Simulation summary

Within AM05, Ga₄PdSc₅ in P4/mmm is found to have a calculated energy band gap of 0.00 eV.
Experiment gives Sc2O3 (bixbyite, Ia-3) a band gap of 6.3 eV. Sc₂O₃ (scandium oxide) in R3m was studied in AM05, where its calculated energy band gap equals 2.99 eV.
Cs₂H₆Si in Fm3̄m was studied in M08-SO, where its calculated energy band gap equals 5.08 eV.
As measured, AgGaTe2 (I-42d) has a band gap of 1.32 eV (chalcopyrite, 298 K, direct). Within TASK, chalcopyrite silver gallium telluride is found to have a calculated energy band gap of 1.20 eV.
Within r2SCAN, ordered TiCoCuIn₀.₅Al₀.₅ in P4̄m2 is found to have a calculated energy band gap of 0.00 eV.
Within mTASK, F₆Fr₂Pt in Fm3̄m is found to have a calculated energy band gap of 3.85 eV.
Within DD-r2SCANH, C₂H₁₂N₁₂O₄ in C2/c is found to have a calculated energy band gap of 5.10 eV.
InBi in P-6m2 (+2% uniaxial strain along [0001], other dimensions held) was studied in WC, where its calculated energy band gap equals 0.00 eV.
When unstrained ZnSiP2 (I-42d) is measured, the band gap is 2.07 eV (experimental pseudodirect gap quoted from Landolt-Börnstein). chalcopyrite zinc silicon phosphide in I4̄2d ((001) biaxial strain, ε = -1.6%) was studied in r2SCAN50 (remark: doubtful: the k-points may have missed a band edge, or a crossing of bands), where its calculated energy band gap equals 4.26 eV.
LaLuAl2O6 in P-3m1 (at 20 GPa) was studied in LDA, where its calculated energy band gap equals 3.71 eV.
Ta₅Ti₃ in Im3̄m (lattice parameters set to Ta₅W₃ values) was studied in optB86b-vdW, where its calculated energy band gap equals 0.00 eV.
In experiments on ZnO (wurtzite, P63mc), the band gap is 3.37 eV (bulk). Within HSE06, CsCl-type zinc oxide (remark: doubtful) is found to have a calculated energy band gap of 0.86 eV.